compound & space group & measured & method & result \\
\hline
WSi$_{2}$P$_{4}$ & R3m, No. 160 & - & DFT-HSE06 & calculated direct band gap 0.78 eV \\
KNb5O13 & Pbcm & - & DFT-HSE06 & calculated direct band gap 4.03 eV \\
calcium hexafluorozirconate & P-1, No. 2 & - & DFT-HSE06 & calculated direct band gap 8.68 eV \\
K6BaP8O20 & P-1 & - & DFT-HSE06 & calculated direct band gap 6.59 eV \\
Au$_{2}$CsF$_{7}$ & P1, No. 1 & - & DFT-HSE06 & calculated direct band gap 4.01 eV \\
monoclinic Cu$_{2}$SiS$_{3}$ & Cc, No. 9 & band gap 2.56 eV (powder) & DFT-HSE06 & calculated direct band gap 2.46 eV \\
InZnPS & P-42$_{1}$m, No. 113 & - & DFT-HSE06 & calculated direct band gap 1.84 eV; calculated density 4.42 g/cm^3; energy relative to competing phases 47 meV/atom \\
potassium calcium iodide & Cmcm, No. 63 & - & DFT-HSE06 & calculated direct band gap 4.77 eV \\
ZrBaN$_{2}$ & P4/nmm, No. 129 & smallest direct gap 1.99 eV (298 K, diffuse reflectance) & DFT-HSE06 & calculated direct band gap 2.04 eV \\
Zn$_{2}$PoO$_{3}$Br$_{2}$ & Pccn, No. 56 & - & DFT-HSE06 & calculated direct band gap 4.34 eV \\
Re2Se3S & P-1 & - & DFT-HSE06 & calculated direct band gap 1.80 eV \\
Tl3OCl & P63/mmc & - & DFT-HSE06 & calculated direct band gap 2.16 eV; calculated density 8.08 g/cm^3; energy relative to competing phases 35 meV/atom \\
InAsO$_{4}$·H$_{2}$O & P-1, No. 2 & - & DFT-HSE06 & calculated direct band gap 4.48 eV \\
LuTeCl & Pmmn, No. 59 & - & HSE06+D3 & calculated direct band gap 2.00 eV; calculated density 6.21 g/cm^3; energy relative to competing phases 46 meV/atom \\
TlSe-type thallium monosulfide & - & TlS (α-NaFeO2 type, R-3m): optical gap 1.0 eV (normal conditions, approximate, optical absorption) & DFT-HSE06 & calculated direct band gap 1.58 eV \\
Pt$_{3}$Cs$_{2}$Se$_{4}$ & Fmmm, No. 69 & - & DFT-HSE06 & calculated direct band gap 2.31 eV \\
Ag$_{2}$Na$_{4}$Se$_{3}$ & Immm, No. 71 & - & DFT-HSE06 & calculated direct band gap 1.52 eV; calculated density 4.12 g/cm^3; energy relative to competing phases 44 meV/atom \\
PdRb$_{2}$C$_{2}$ & P-31m, No. 162 & PdRb2C2 (P-3m1): smallest direct gap 2.77 eV (powder, diffuse reflectance) & DFT-r2SCAN & calculated direct band gap 1.91 eV \\
GaTeBr & Pnnm, No. 58 & - & DFT-HSE06 & calculated direct band gap 2.93 eV \\
BiSrLi & P6$_{3}$/mmc, No. 194 & - & DFT-HSE06 & calculated direct band gap 1.23 eV \\
NbNaN$_{2}$ & P2/c, No. 13 & - & DFT-r2SCAN & calculated direct band gap 2.01 eV \\
SrGe$_{2}$Br$_{6}$ & P2$_{1}$2$_{1}$2$_{1}$, No. 19 & - & r²SCAN+rVV10 & calculated direct band gap 3.13 eV \\
Li$_{4}$CN$_{2}$F$_{2}$ & C2/m, No. 12 & - & DFT-HSE06 & calculated direct band gap 5.76 eV; calculated density 1.87 g/cm^3; energy relative to competing phases 35 meV/atom \\
TiAlCsO$_{4}$ & Imm2, No. 44 & - & DFT-HSE06 & calculated direct band gap 5.84 eV \\